γ-Si$_{3}$N$_{4}$ (Fd-3m), (111) in-plane biaxial strain of +2% by MGGAC => theoretical minimum direct band gap 3.974 eV [measured: unstrained Si3N4 (Fd-3m): band gap 4.85 eV (powder, soft X-ray emission and absorption)]
LaIrGe (P6$_{3}$/mmc) by r²SCAN => lattice parameter along the a axis 4.258 Å, unit cell dimension c 8.604 Å, density 9.928 g/cm3, mean NN distance 2.728 Å
CsRbLi$_{2}$S$_{2}$ (P4mm) by SG4 (remark: without LO-TO splitting) => top zone-centre optical mode 388 cm^-1
MgZn3O2S2 (Pmm2) by HISS => harmonic average of the effective mass of holes over crystal directions 0.577 m0, maximum phonon frequency at Γ (simulation cell) 580.8 cm^-1
MgPt$_{3}$O$_{8}$ (R-3m) by r2SCAN+D3(BJ) => average volume per atom 11.7 Å³ per atom
SrBeAsH (P3m1) by HLE16 => average ε$_{∞}$ 7.593, zero-frequency electronic refractive index (directional average) 2.756, optical anisotropy Δn (n$_{e}$ − n$_{o}$) -0.252
CoZrF$_{6}$ (R-3) by HSE => net magnetization 0.38 μ_B/atom
ZnSnO$_{3}$ (Pnma) by GGA-PBEsol (remark: doubtful) => average ε$_{∞}$ 5.161, zero-frequency electronic refractive index (directional average) 2.272